Calculated properties

rocksalt lithium hydride by PBE -> density ρ 0.82 g cm⁻³, energy relative to competing phases -416 meV atom⁻¹, E_coh 2.35 eV per atom [expt.: density = 0.77 g/cm³ (rock salt, X-ray density), cohesive energy = 467.56 kJ/mol (298 K)]
Rh2CuPb [Fm-3m] by r2SCAN -> ΔHf -0.05 eV per atom
iodine [Pm-3m] by PBE -> volume per atom 41.5 A^3/atom [expt.: I (Cmce): volume = 41.15 Å³/atom (100 K, diffraction)]
Li3Fe3Sb2O12 [P1] by r2SCAN -> ΔHf -1.68 eV per atom
K2VBr4F2 [I4/mmm] by r²SCAN+U -> density ρ 3.30 g cm⁻³, energy relative to competing phases 16 meV atom⁻¹
HgMn3O6 [C2/m] by r²SCAN+U -> maximum magnetic moment on an individual atom 2.90 Bohr magnetons, μ_0M_s 0.91 T, spin polarization ratio at the Fermi energy (absolute value) 91 %, magnetic energy difference ΔE = E_other − EFM (lowest-energy other order) 5 meV per magnetic atom
MgRu4Sn3 [Im-3m] by r2SCAN -> magnetic moment per atom 0.00 Bohr magnetons per atom
CsLiAs2O6 [P1] by r2SCAN -> density ρ 3.89 g cm⁻³, energy relative to competing phases 40 meV atom⁻¹, E_coh 4.16 eV per atom
Tm3Sc4S8 [P4/mmm] by PBE -> shear modulus μ 53 GPa, Young's modulus 131 GPa
ScV2GeB4 [P3m1] by r2SCAN -> bulk modulus K 195 GPa
Co(OH)3 [R3c] by r²SCAN+U+rVV10 -> density ρ 4.06 g cm⁻³, energy relative to competing phases 33 meV atom⁻¹ [expt.: Co(OH)3 (phase not stated): density = 4.46 g/cm³]
Cs2NiP2 [Cmcm] by r2SCAN -> density ρ 4.26 g cm⁻³, energy relative to competing phases -58 meV atom⁻¹, E_coh 3.15 eV per atom
BaGeO2(OH)2 [Fdd2] by r2SCAN -> ΔHf -1.97 eV per atom
ThClF3 [C2/m] by r²SCAN+rVV10 -> ΔHf -3.97 eV per atom
BaSrMn2P4 [Amm2] by r2SCAN -> volume per atom 22.9 A^3/atom
hexagonal cobalt(II) oxide by r²SCAN+U+rVV10 -> density ρ 5.26 g cm⁻³, energy relative to competing phases 26 meV atom⁻¹ [expt.: CoO (NaCl structure, Fm-3m): density = 6.438 g/cm³]
Rb2AgPtBr6 [P-1] by HSEsol -> ΔHf -1.00 eV per atom
LiFeF4 [I-4] by r²SCAN+U -> density ρ 1.59 g cm⁻³
Na2CuSb [Cmcm] by HSE06 -> volume per atom 24.9 A^3/atom
LaMn2AsF4 [P3m1] by r²SCAN+U -> ΔHf -2.65 eV per atom
Ca2Hf3O8 [Pm] by r2SCAN -> density ρ 7.42 g cm⁻³, E_coh 7.18 eV per atom
CaBeO2 [Pna21] by r2SCAN -> density ρ 3.10 g cm⁻³, energy relative to competing phases 172 meV atom⁻¹, E_coh 5.82 eV per atom
MnFeBe4 [P-3m1] by HSE06 -> calculated electronic band gap 0.00 eV
Gd3SnC [Pm-3m] by r2SCAN -> maximum magnetic moment on an individual atom 7.02 Bohr magnetons, μ_0M_s 2.11 T, spin polarization ratio at the Fermi energy (absolute value) 57 %, magnetic energy difference ΔE = E_other − EFM (lowest-energy other order) 34 meV per magnetic atom